Computed values

| Compound | Symmetry | System | Theory | Remark | Result | experimental value |
|---|---|---|---|---|---|---|
| (111) fluorite-type Al2Cu surface | - | 6.6 Å slab | r²SCAN | - | calculated band gap 0.00 eV | bulk Al2Cu (Al2Cu type, I4/mcm): band gap 0 eV (a metal, no gap) |
| Ag4Al | R-3m | - | GGA-PBEsol | - | density of states within about 0.2 eV of the Fermi level 0.284 states/eV per atom | - |
| CdZnSeS | I212121 | As substituting for S, 1 in 8 | GGA-PBE | - | substitution energy 1.97 eV | - |
| tetragonal PdGa5 | I4/mcm | - | RPBE | doubtful | density of states within about 0.4 eV of the Fermi level 0.238 states/eV per atom | - |
| Ta2Mo2O11 | R-3m | sheet, 2 layers | PBE+D3(BJ) | - | electron affinity 5.97 eV | - |
| (010) orthorhombic lithium gallium sulfide surface | - | 7.9 Å slab | GGA-PBEsol | - | electron affinity 3.48 eV | - |
| Fe2N | Pbcn | (001) surface, 7.1 Å film | GGA-PBE | - | work function 3.75 eV | - |
| (11-20) rhombohedral ordered AlP0.5As0.5 surface | R3m | 7.9 Å slab | HSEsol | - | calculated band gap 1.91 eV | - |
| cubic ordered Al0.25Ga0.75P | P-43m | - | PET-MAD-S 1.6 (machine-learned potential) | - | highest zone-centre vibration of the computed cell 422.4 cm⁻¹; energy of mixing from AlP and GaP in the F-43m structure 1.399 meV/atom | - |
| InGaN2 | Cm | (010) surface, 8.4 Å film | PET-OMAD-S (machine-learned potential) | - | surface energy 1.49 J/m² | - |
| Hf3ZrSe8 | C2/m | neutral Zr interstitial, 24-atom cell | PBE+D3(BJ) | - | largest shift of a host atom 0.123 Å | - |
| Ge2SSe | Cm | - | HSEsol | doubtful: the step to a band edge, which was taken from another method's bands, may not hold here | calculated smallest direct gap 0.318 eV | Ge2SSe (alloy, Pnma): smallest direct gap 1.38 eV (polarised absorption and photoreflectance) |
| RbLuOS | R3m | - | HSE06+D3(BJ) | - | calculated widest gap near the Fermi level 3.114 eV; calculated gap between filled and empty levels 3.114 eV | - |
| (110) cubic ordered Ta0.5Nb0.5Tc surface | Fm-3m | 9.0 Å slab | GGA-PBE | - | work function 4.56 eV | - |
| (110) orthorhombic CsLaSi4 surface | C222_1 | 6.7 Å slab | GGA-PBEsol | - | mean distance to the nearest neighbour 2.694 Å; distance between the film's outermost nuclei 6.557 Å; shortest distance between two atoms 2.367 Å | - |
| orthorhombic CsKPdBr4 | Pmmm | neutral K vacancy (V_K), relative to the pure elements, supercell of 28 atoms | r²SCAN | doubtful: it includes the strain energy of another functional's geometry | formation energy 4.74 eV | - |
| GeSb2Te4 | R3m | - | PET-OMAD-S (machine-learned potential) | doubtful: it includes the strain energy of another functional's geometry | formation energy -0.11 eV per atom | GeSb2Te4 (phase not stated): formation enthalpy -92 kJ/mol, or -0.136 eV/atom |
| (11-20) trigonal TlGaPAs surface | P3m1 | 8.2 Å slab | GGA-PBE | - | calculated smallest direct gap 1.004 eV | - |
| (11-20) trigonal Cd2ZnSeTe2 surface | P3m1 | 4.4 Å slab | WC | doubtful: it includes the strain energy of another functional's geometry | surface energy 0.30 J/m² | - |
| CaMgC2N4 | C2/m | Sr substituting for Ca, 1 in 4 | GGA-PBEsol | - | substitution energy 0.51 eV | - |
| B2 ScRh | Pm-3m | neutral Rh-on-Sc antisite (Rh_Sc), 32-atom simulation cell, Rh-rich chemical potentials | MACE-MPA-0 (machine-learned potential) | - | formation energy 0.04 eV | - |
| OsSe2 | Pa-3 | (001) surface, 11.9 Å film | GGA-PBEsol | - | electron affinity 4.71 eV | - |
| zinc-blende InSb | F-43m | (110) surface, 11.4 Å film | HSE | - | ionization energy 4.89 eV | ionisation energy 4.84 eV (single crystal, (110) face, 1x1 surface) |
| orthorhombic TaW2CN2 | Amm2 | - | GGA-PBE | - | formation energy -0.50 eV per atom | - |